{"formula": "Al₂AsSb", "sg": "P3m1, #156", "case": "-2% biaxial strain parallel to (0001)", "xc": "PET-OMAD-S (machine-learned potential)", "atomic volume [A^3/atom]": 25.1}
{"formula": "F₅Sb", "sg": "P6₃/mmc, #194", "xc": "rev-vdW-DF2", "atomic volume [A^3/atom]": 16.5}
{"formula": "MoReTe₄ (molybdenum rhenium telluride)", "sg": "P6̄m2, #187", "xc": "PBE+D3(BJ)", "atomic volume [A^3/atom]": 24.2}
{"formula": "wurtzite FLi", "xc": "WC", "atomic volume [A^3/atom]": 10.5, "expt.": "FLi (Fm-3m): volume = 8.17 Å³/atom (diffraction)"}
{"formula": "SeSn₂Te₃", "sg": "P3m1, #156", "xc": "LDA", "atomic volume [A^3/atom]": 28.9}
{"formula": "α-Mg", "case": "under 0.5 GPa", "xc": "PET-MAD-S 1.6 (machine-learned potential)", "atomic volume [A^3/atom]": 22.5, "expt.": "Mg (P63/mmc) at ambient pressure: volume = 23.79 Å³/atom (diffraction)"}
{"formula": "rhombohedral Al₄C₃", "case": "+3% biaxial strain parallel to (0001)", "xc": "PET-OMAD-S (machine-learned potential)", "atomic volume [A^3/atom]": 12.1, "expt.": "unstrained Al4C3 (R-3m): volume = 11.42 Å³/atom (diffraction)"}
{"formula": "cubic Br₆K₂Sn", "sg": "Fm3̄m, #225", "xc": "PET-MAD-S 1.6 (machine-learned potential)", "atomic volume [A^3/atom]": 33.1}
{"formula": "BaPtCd intermetallic", "sg": "P6̄m2, #187", "xc": "TPSS", "atomic volume [A^3/atom]": 28.8}
{"formula": "O₄SiSn", "sg": "Cmmm, #65", "xc": "GGA-PBEsol", "atomic volume [A^3/atom]": 10.0}
{"formula": "Ti₃Nb₂Cr₃N₈ (titanium niobium chromium nitride)", "sg": "Pm, #6", "case": "+3.6% biaxial strain parallel to (010)", "xc": "GGA-PBEsol", "atomic volume [A^3/atom]": 9.7}
{"formula": "VCo₂NiSi₂ (vanadium cobalt nickel silicide)", "sg": "P2₁/m, #11", "case": "+0.5% strain applied along the [001] axis", "xc": "GGA-PBEsol", "atomic volume [A^3/atom]": 11.2}
{"formula": "InGaAl₂O₆ (indium gallium aluminum oxide)", "sg": "Cm, #8", "case": "-1% strain applied along the [100] axis", "xc": "MACE-MPA-0 (machine-learned potential)", "atomic volume [A^3/atom]": 11.4}
{"formula": "HfZr₂WC₄ (hafnium zirconium tungsten carbide)", "sg": "Cm, #8", "xc": "PET-OMAD-S (machine-learned potential)", "atomic volume [A^3/atom]": 11.8}
{"formula": "α′-Ag3In", "sg": "Pm-3m", "xc": "PET-MAD-S 1.6 (machine-learned potential)", "atomic volume [A^3/atom]": 18.4, "expt.": "volume = 17.79 Å³/atom (diffraction)"}
{"formula": "chalcopyrite AlCuSe₂", "case": "+3% biaxial strain parallel to (001)", "xc": "GGA-PBEsol", "atomic volume [A^3/atom]": 21.8, "expt.": "unstrained AlCuSe2 (I-42d): volume = 21.54 Å³/atom (diffraction)"}
{"formula": "wurtzite InP", "sg": "P63mc", "xc": "r²SCAN", "atomic volume [A^3/atom]": 25.7, "expt.": "InP (F-43m): volume = 25.41 Å³/atom (diffraction)"}
{"formula": "Sr2CuO4", "sg": "I4/mmm", "case": "-3% uniaxial strain along [001]", "xc": "PET-OMat-S (machine-learned potential)", "atomic volume [A^3/atom]": 13.3}
{"formula": "Hf₃NbO₈ (hafnium niobium oxide)", "sg": "I4̄2m, #121", "case": "-1% strain applied along the [001] axis", "xc": "GGA-PBE", "atomic volume [A^3/atom]": 11.1}
{"formula": "LaB₆ (lanthanum boride)", "sg": "Pm3̄m, #221", "xc": "LDA", "atomic volume [A^3/atom]": 9.9, "expt.": "volume = 10.26 Å³/atom (diffraction)"}
{"formula": "BaCdFeH₆ (barium cadmium iron hydride)", "sg": "F4̄3m, #216", "xc": "LAK", "atomic volume [A^3/atom]": 11.5}
{"formula": "PbSrTi₂O₆ (lead strontium titanium oxide)", "sg": "P4mm, #99", "xc": "GGA-PBEsol", "atomic volume [A^3/atom]": 12.0}
{"formula": "GeSi₃", "sg": "P3m1, #156", "case": "+1.2% biaxial strain parallel to (0001)", "xc": "GGA-PBE", "atomic volume [A^3/atom]": 21.6}
{"formula": "Cs2Te3", "sg": "Cmc21", "xc": "MACE-MPA-0+D3(BJ) (machine-learned potential)", "remark": "doubtful: it relaxed to a cell whose proportions differ from the given one's by over 8%", "atomic volume [A^3/atom]": 45.8}